We ran DFT (PBE) on Mg2Zn3O5 (#71) (at 4 GPa) and found that its unit-cell parameter a is 2.904 Å, its b lattice parameter is 4.433 Å, its c-axis length is 16.78 Å, its ρ is 4.991 g/cm³, its nearest-neighbor distance averaged over all atoms is 1.973 Å and its ⟨d⟩ from the Mg site to its 8 NNs is 2.430 Å. When RhPt2Pd2Au3 (P2/m) (-2% biaxial strain in the (001) plane) is calculated with DFT (PBE), the unit-cell parameter a is 4.840 Å, the b lattice parameter is 2.771 Å, the c-axis length is 9.601 Å, the ρ is 16.98 g/cm³, the nearest-neighbor distance averaged over all atoms is 2.766 Å and the shortest Au–X distance (X in the first shell) is 2.771 Å. When TaRu3 (#221) is calculated with DFT (PBE), the unit-cell parameter a is 3.897 Å, the ρ is 13.58 g/cm³ and the nearest-neighbor distance averaged over all atoms is 2.756 Å. When ZrTaC2 (R-3m) is calculated with DFT (LDA), the unit-cell parameter a is 3.196 Å, the c-axis length is 15.74 Å, the ρ is 10.60 g/cm³, the nearest-neighbor distance averaged over all atoms is 2.244 Å, the shortest Ta–X distance (X in the first shell) is 2.223 Å and the maximum distance from Ta to its first-shell neighbors is 2.223 Å. We ran DFT (PBEsol) on Ge3Si3N8 (#143) (+3% biaxial strain in the (11-20) plane) and found that its unit-cell parameter a is 8.158 Å, its c-axis length is 5.997 Å, its ρ is 4.086 g/cm³, its nearest-neighbor distance averaged over all atoms is 1.785 Å, its shortest Si–X distance (X in the first shell) is 1.750 Å and its maximum distance from Si to its first-shell neighbors is 1.790 Å. We ran DFT (PBE) on alpha-NaVO3 (+2% biaxial strain in the (001) plane) and found that its unit-cell parameter a is 11.04 Å, its b lattice parameter is 9.984 Å, its c-axis length is 5.947 Å, its ρ is 2.646 g/cm³, its nearest-neighbor distance averaged over all atoms is 1.837 Å and its shortest Na–X distance (X in the first shell) is 2.400 Å. Experimentally, NaVO3 (C2/c) has a = 10.543, b = 9.458, c = 5.876 Å (powder XRD, on the paper's own axes). Experimentally, unstrained NaVO3 (α, monoclinic, C2/c) has a density of 2.91 g/cm³ (single crystal, calculated from measured cell, X-ray density). When MnCuTe2 (#164) is calculated with DFT (PBE), the unit-cell parameter a is 4.150 Å, the c-axis length is 5.927 Å, the ρ is 7.019 g/cm³, the nearest-neighbor distance averaged over all atoms is 2.810 Å, the shortest Cu–X distance (X in the first shell) is 2.804 Å and the maximum distance from Cu to its first-shell neighbors is 2.964 Å. When Ga3AlN4 (#215) is calculated with DFT (PBEsol), the unit-cell parameter a is 4.466 Å, the ρ is 5.446 g/cm³, the nearest-neighbor distance averaged over all atoms is 1.915 Å, the shortest Ga–X distance (X in the first shell) is 1.947 Å and the maximum distance from Ga to its first-shell neighbors is 1.947 Å. We ran DFT (PBE) on Nb9Os4Fe2 (#35) and found that its unit-cell parameter a is 13.86 Å, its b lattice parameter is 13.86 Å and its c-axis length is 5.091 Å. When Cs2PbGeI6 (#123) is calculated with DFT (PBE), the unit-cell parameter a is 6.242 Å, the c-axis length is 12.40 Å, the ρ is 4.492 g/cm³, the nearest-neighbor distance averaged over all atoms is 3.307 Å, the shortest Ge–X distance (X in the first shell) is 2.963 Å and the maximum distance from Ge to its first-shell neighbors is 3.121 Å. When La2Fe3C6 (Cmmm) is calculated with DFT (PBE), the unit-cell parameter a is 7.727 Å, the b lattice parameter is 8.892 Å and the c-axis length is 3.465 Å. When CdSn2O5 (#63) is calculated with DFT (PBE), the unit-cell parameter a is 3.979 Å, the b lattice parameter is 10.86 Å, the c-axis length is 10.84 Å, the ρ is 6.094 g/cm³, the nearest-neighbor distance averaged over all atoms is 2.077 Å and the shortest Cd–X distance (X in the first shell) is 2.170 Å. When FeNbS4 (#187) is calculated with rVV10, the unit-cell parameter a is 3.303 Å, the c-axis length is 11.70 Å, the ρ is 4.160 g/cm³ and the nearest-neighbor distance averaged over all atoms is 2.406 Å. When PbAl2TiO6 (P-3m1) is calculated with DFT (PBE), the unit-cell parameter a is 3.355 Å, the c-axis length is 11.88 Å, the ρ is 5.806 g/cm³ and the nearest-neighbor distance averaged over all atoms is 1.926 Å. When Zn2InN (#63) is calculated with DFT (PBE), the unit-cell parameter a is 3.264 Å, the b lattice parameter is 22.46 Å, the c-axis length is 3.707 Å, the ρ is 6.343 g/cm³ and the nearest-neighbor distance averaged over all atoms is 2.274 Å. We ran DFT (r2SCAN) on HfZrMo2N4 (#25) (-1% biaxial strain in the (001) plane) and found that its unit-cell parameter a is 2.967 Å, its b lattice parameter is 5.510 Å, its c-axis length is 5.239 Å, its ρ is 10.04 g/cm³, its nearest-neighbor distance averaged over all atoms is 2.199 Å and its shortest N–X distance (X in the first shell) is 2.192 Å. When Na2CrFeF6 (#12) (-1% biaxial strain in the (001) plane) is calculated with DFT (PBE), the unit-cell parameter a is 10.26 Å, the b lattice parameter is 3.179 Å, the c-axis length is 7.551 Å, the ρ is 3.612 g/cm³, the nearest-neighbor distance averaged over all atoms is 2.118 Å and the shortest F–X distance (X in the first shell) is 1.969 Å. We ran DFT (PBEsol) on Sr2RuNbO6 (#123) (-2% uniaxial strain along [001]) and found that its unit-cell parameter a is 5.624 Å, its c-axis length is 3.891 Å, its ρ is 6.275 g/cm³, its nearest-neighbor distance averaged over all atoms is 2.119 Å, its shortest Ru–X distance (X in the first shell) is 1.946 Å and its maximum distance from Ru to its first-shell neighbors is 2.017 Å. When HfTiN (#31) (+3.6% uniaxial strain along [010]) is calculated with DFT (PBE), the unit-cell parameter a is 3.128 Å, the b lattice parameter is 5.394 Å, the c-axis length is 5.016 Å, the ρ is 9.434 g/cm³, the nearest-neighbor distance averaged over all atoms is 2.142 Å and the shortest Hf–X distance (X in the first shell) is 2.229 Å. We ran DFT (PBE) on BaPbSn2O6 (#123) (+0.8% biaxial strain in the (001) plane) and found that its unit-cell parameter a is 4.192 Å, its c-axis length is 8.267 Å, its ρ is 7.748 g/cm³, its nearest-neighbor distance averaged over all atoms is 2.249 Å, its shortest Sn–X distance (X in the first shell) is 2.044 Å and its maximum distance from Sn to its first-shell neighbors is 2.096 Å. When Fe2NiPtB4 (#6) (-3% biaxial strain in the (001) plane) is calculated with DFT (PBEsol), the unit-cell parameter a is 3.853 Å, the b lattice parameter is 3.019 Å, the c-axis length is 5.710 Å, the ρ is 10.22 g/cm³, the nearest-neighbor distance averaged over all atoms is 1.938 Å and the shortest B–X distance (X in the first shell) is 1.796 Å. When YScN2 (P3m1) (+2% biaxial strain in the (0001) plane) is calculated with DFT (PBEsol), the unit-cell parameter a is 3.369 Å, the c-axis length is 16.01 Å, the ρ is 5.125 g/cm³, the nearest-neighbor distance averaged over all atoms is 2.345 Å, the shortest Sc–X distance (X in the first shell) is 2.313 Å and the maximum distance from Sc to its first-shell neighbors is 2.320 Å. We ran DFT (PBE) on RuIrCo2 (#12) (-0.8% uniaxial strain along [010]) and found that its unit-cell parameter a is 8.509 Å, its b lattice parameter is 2.617 Å, its c-axis length is 4.588 Å, its ρ is 13.58 g/cm³, its nearest-neighbor distance averaged over all atoms is 2.581 Å and its shortest Co–X distance (X in the first shell) is 2.577 Å. When ZrTi3NbN5 (#107) is calculated with DFT (PBE), the unit-cell parameter a is 3.093 Å, the c-axis length is 21.78 Å, the ρ is 6.340 g/cm³, the nearest-neighbor distance averaged over all atoms is 2.118 Å, the shortest Ti–X distance (X in the first shell) is 2.059 Å and the maximum distance from Ti to its first-shell neighbors is 2.236 Å.